Simulation summary

Y2Hf3C4P in R3m by PBE → DOS near E_F (about ±0.2 eV) 0.274 states/eV per atom
GdNiSi in P2₁/c, No. 14 by PBE+U → atomic volume 18.1 A^3/atom
Ag₃Zn₃Sn₂ in Pm, No. 6, +0.5% biaxial strain in the (010) plane by r2SCAN (remark: doubtful: the cell may not be fully relaxed) → minimum distance from Sn to its nearest neighbors 2.904 Å, largest Sn–ligand distance in the first coordination shell 3.294 Å
Sr₃HfSn₂S₉ in Cmmm, No. 65 by r2SCAN → atomic volume 24.8 A^3/atom
Bi₂Se in P3̄m1, No. 164, +0.5% biaxial strain in the (0001) plane by r2SCAN+D3(BJ) → atomic volume 31.0 A^3/atom
Ag₂InTaO₅ in P4mm, No. 99 by r2SCAN (remark: doubtful: the gap is so narrow that the bands may be crossed or inverted) → calculated band gap 0.13 eV
Al₅NP₄ in Imm2, No. 44 by PBE+D3 → lowest zone-centre optic mode frequency (negative when imaginary) 107.8 cm⁻¹
Li₄AsCl in R3̄m, No. 166 by WC → calculated band gap 0.34 eV
Ga6BAs3Sb4 in R3m by PBE → density 5.275 g/cm3, ⟨d_NN⟩ 2.476 Å, unit-cell edge length a 4.163 Å, length of lattice vector c 71.79 Å, average nearest-neighbor distance at the 4-coordinate B site 2.401 Å
IrCuAl5 in Cm by LAK (remark: doubtful: it includes the strain energy of another functional's geometry) → heat of formation -0.35 eV per atom
NbWO₄ in Cmmm, No. 65, -1.6% biaxial strain in the (100) plane by LDA → largest W–ligand distance in the first coordination shell 2.001 Å, out-of-plane strain ε_⊥ for the (100) orientation 0.512 %
Cs2Pb2Cl3Br3 in P-4m2, +1% biaxial strain in the (001) plane by PBE (remark: doubtful) → total energy per atom referenced to zero strain 1.010 meV/atom
Ag₄FCl₃ in P4/mmm, No. 123, -1% biaxial strain in the (110) plane by PBE+D3(BJ) → harmonic average of the effective mass of holes over crystal directions 0.673 m0
ZnTa₂O₆ in P4₂/mnm, No. 136, -1.6% uniaxial strain along [110] by PBE → atomic volume 11.7 A^3/atom; vs experiment: unstrained ZnTa2O6 (Pbcn): volume = 11.32 Å³/atom (diffraction)
Hf₃S₅Se in P3m1, No. 156 by r2SCAN+D3(BJ)-ATM+SOC → harmonic average of the effective mass of holes over crystal directions 0.311 m0
MgLaHg₂ in Fm3̄m, No. 225 by PBE → atomic volume 25.8 A^3/atom
Ga₂AlAs₃ in I4̄m2, No. 119, +3% uniaxial strain along [110], other dimensions held by PBE → ⟨d_NN⟩ 2.509 Å, minimum distance from Al to its nearest neighbors 2.505 Å, largest Al–ligand distance in the first coordination shell 2.505 Å
CaZnO₂ in P4̄m2, No. 115 by SevenNet-l3i5 (machine-learned potential) (remark: without LO-TO splitting) → ω_max(Γ) 454 cm⁻¹
PbSnBr₄ in P4/nmm, No. 129 by r2SCAN+rVV10 → atomic volume 30.3 A^3/atom
K₂GeF₆ in P3̄m1, No. 164, +1.5% uniaxial strain along [0001] by PBEsol → ε(0) 8.0
Mg₃Zn₅S₄Se₄ in Pm, No. 6 by PBEsol → harmonic average of the effective mass of holes over crystal directions 0.389 m0
InAlPAs in Pmm2, No. 25 by PBEsol → atomic volume 24.0 A^3/atom
alpha-NaOH, -1.5% uniaxial strain along [100] by WC → CBM effective mass 0.49 m0
B1 CdTe by PBEsol → v_t (polycrystal) 1.718 km/s, Debye temperature from elastic constants 191.2 K; vs experiment: CdTe (F-43m): Debye temperature = 162 K; CdTe (zincblende, F-43m): transverse speed of sound = 1.7 km/s (300 K)